Calculated properties

| crystal | space group | case | method | remark | result | measured |
|---|---|---|---|---|---|---|
| SrTe | P63/mmc | (11-20) surface, 11.5 Å film | PBEsol | - | calculated E_gap 1.72 eV | bulk SrTe (Fm-3m): smallest direct gap 3.6 eV (optical spectroscopy) |
| trigonal C4 Si3 Ti1 | P3m1, No. 156 | substitutional tantalum impurity at the titanium site (Ta_Ti) (site 2 of 2), 12.5% Ta substitution | r²SCAN | - | a-axis length 3.129 angstrom; length of lattice vector c 20.82 angstrom; mean distance between the dopant and its 4 nearest neighbours 2.019 angstrom; volumetric strain based on volume per atom 0.408 % | - |
| CsHg2GaSe4 | I222 | (001) surface, 9.1 Å film | HSE06 | - | calculated smallest valence-to-conduction band gap at the same k-point 2.753 eV | - |
| tetragonal Cu2 La1 O4 S2 Sb2 | I4/mmm, No. 139 | neutral vacant copper site (Va_Cu), 44-atom simulation cell, with respect to the elemental phases | r²SCAN | doubtful: it includes the strain energy of another functional's geometry | formation enthalpy 1.04 eV | - |
| rhombohedral Cu2 Ir3 | R-3m, No. 166 | (10-11)-oriented surface, t_film = 9.2 Å | r²SCAN | - | calculated E_gap 0.00 eV | - |
| tetragonal Pb3 S4 Se1 Sn2 | I4mm, No. 107 | (100)-oriented surface, t_film = 8.3 Å | PET-OMat-S (machine-learned potential) | - | surface energy 0.18 J/m^2 | - |
| monoclinic Hf4 S5 Se1 Te2 | Pm, No. 6 | - | HSE06+D3 | - | a-axis length 8.979 angstrom; b lattice parameter 3.719 angstrom; length of lattice vector c 9.188 angstrom; volumetric mass density 6.541 g/cm3; mean NN distance 2.586 angstrom; lattice parameter β (conventional cell) 89.90 degrees | - |
| orthorhombic As3 Sb1 Y4 | Cmmm, No. 65 | - | PBEsol | - | mean density of states in a window of roughly ±0.4 eV centred on E_F 0.143 states/eV per atom | - |
| monoclinic yttrium orthovanadate | C2/c, No. 15 | substitutional tungsten impurity at the yttrium site (W_Y), substitution level 1/4 | r²SCAN | doubtful: two programs disagree under PBEsol | maximum local spin moment 1.050 μ_B | - |
| hexagonal scandium polonide | P63/mmc, No. 194 | (11-20)-oriented surface, t_film = 8.0 Å | HSE06 | doubtful: this k-mesh is coarse for a metal | ionization energy 3.61 eV | - |
| triclinic Al1 As3 In4 P2 | P1, No. 1 | substitutional tin impurity at the indium site (Sn_In) (site 2 of 4), substitution level 1/12 | r²SCAN | - | calculated widest band gap in the vicinity of the Fermi level 0.549 eV; calculated HOMO-LUMO gap 0.000 eV | - |
| orthorhombic Al5 As3 In1 P2 Sb1 | Pmm2, No. 25 | - | PBEsol | doubtful | static dielectric constant ε_0 12.4 | - |